DFT results

crystal, space group, system, method, result, observed
lithium niobite (LiNbO2), -, "(0001) biaxial strain, ε = +1.5%", DFT (PBEsol), lattice constant a 2.935 Å; lattice constant c 10.34 Å; density 5.679 g/cm³; mean distance to the nearest neighbour 2.127 Å; shortest distance from Nb to its first shell of neighbours 2.138 Å; longest distance from Nb to its first shell of neighbours 2.138 Å, "unstrained LiNbO2 (P63/mmc): a = 2.9, c = 10.46 Å (experimental value quoted from earlier work)"
AlB2-type NbB2, "P6/mmm, no. 191", -, DFT (PBEsol), lattice constant a 3.096 Å; lattice constant c 3.287 Å; density 6.968 g/cm³; mean distance to the nearest neighbour 2.001 Å; shortest distance from Nb to its first shell of neighbours 2.428 Å; longest distance from Nb to its first shell of neighbours 2.428 Å, "a = 3.089, c = 3.303 Å (AlB2 type (C32), ideal composition, X-ray diffraction), density 6.98 g/cm³ (hexagonal)"
CsCl-type RhAl, -, at p = 6 GPa, DFT (PBEsol), lattice constant a 2.946 Å; density 8.440 g/cm³; mean distance to the nearest neighbour 2.551 Å; shortest distance from Al to its first shell of neighbours 2.551 Å; longest distance from Al to its first shell of neighbours 2.551 Å; change in volume -2.615 %, "RhAl (CsCl type, Pm-3m) at ambient pressure: a = 2.99 Å; RhAl (Pm-3m) at ambient pressure: density 8.1 g/cm³ (X-ray)"
hawleyite (CdS), -, -, DFT (PBEsol), lattice constant a 5.823 Å; density 4.860 g/cm³; mean distance to the nearest neighbour 2.522 Å; shortest distance from Cd to its first shell of neighbours 2.522 Å; longest distance from Cd to its first shell of neighbours 2.522 Å, "a = 5.832 Å (cubic, 300 K), density 4.87 g/cm³ (β, zincblende)"